Computed values

According to HSEsol, a (110)-oriented cubic Sc-Zr-Rh compound ScZrRh₂ surface (Fm3̄m) (9.1 Å film) has a density of states within about 0.2 eV of the Fermi level of 0.386 states/eV per atom.

At the r2SCAN+rVV10+SOC level, a sheet of Sn2Te3 (R-3m) (1 layer) (remark: doubtful) shows a density of states within about 0.2 eV of the Fermi level of 0.471 states/eV per atom.

At the GGA-PBEsol level, a (010)-oriented orthorhombic zirconium cobalt silicide ZrCoSi surface (Pnma) (7.6 Å film) shows a density of states within about 0.2 eV of the Fermi level of 0.912 states/eV per atom.

At the r²SCAN level, a (110)-oriented monoclinic Ba-La-Ir compound BaLa₈Ir₄ surface (C2/m) (12.3 Å film) shows a density of states within about 0.2 eV of the Fermi level of 0.825 states/eV per atom.

According to HSE12s, tetragonal UAsTe (P4/nmm) has a density of states within about 0.2 eV of the Fermi level of 0.315 states/eV per atom, a spin polarisation near the Fermi level of 35.74 % and a largest spin moment on one atom of 2.010 μB. When UAsTe (I4/mmm) is measured, the ordered moment is 1.59 μB (for U, 4.2 K, neutron powder diffraction).

According to optB88-vdW, a slab cut parallel to the (100) plane of Ti-Mo-Al compound TiMo₂Al₂ (about 10 Å thick (on the ordered crystal's own axes), with Co for the outermost Al) has a density of states within about 0.2 eV of the Fermi level of 1.013 states/eV per atom, a spin polarisation near the Fermi level of -13.96 % and a largest spin moment on one atom of 1.075 μB.

At the DFT-LDA level, rhombohedral Rh-Co-Pt compound RhCoPt₂ (R3̄m) shows a density of states within about 0.2 eV of the Fermi level of 1.463 states/eV per atom, a mean Fermi velocity of 3.359 10⁵ m/s, a spin polarisation near the Fermi level of -7.23 % and a largest spin moment on one atom of 1.764 μB.

At the HSE level, a (100)-oriented monoclinic lanthanum zirconium niobium nitride LaZrNbN₃ surface (P2₁/m) (11.2 Å film) shows a density of states within about 0.2 eV of the Fermi level of 0.301 states/eV per atom.

At the r²SCAN level, a (101)-oriented tetragonal scandium nickel germanide ScNi₂Ge₃ surface (I4/mmm) (7.7 Å film) shows a density of states within about 0.2 eV of the Fermi level of 0.609 states/eV per atom.

According to HSE, a (110)-oriented inverse Heusler Mn₂CoSb surface (6.3 Å film) has a density of states within about 0.2 eV of the Fermi level of 0.172 states/eV per atom, a spin polarisation near the Fermi level of 25.34 % and a largest spin moment on one atom of 4.239 μB.

At the HSE12s level, HfAu4Ga (Cmmm) shows a density of states within about 0.2 eV of the Fermi level of 0.184 states/eV per atom.

According to DFT-LDA, a (100)-oriented orthorhombic Nb-Au compound Nb₅Au surface (Cmmm) (6.9 Å film) has a density of states within about 0.2 eV of the Fermi level of 1.298 states/eV per atom.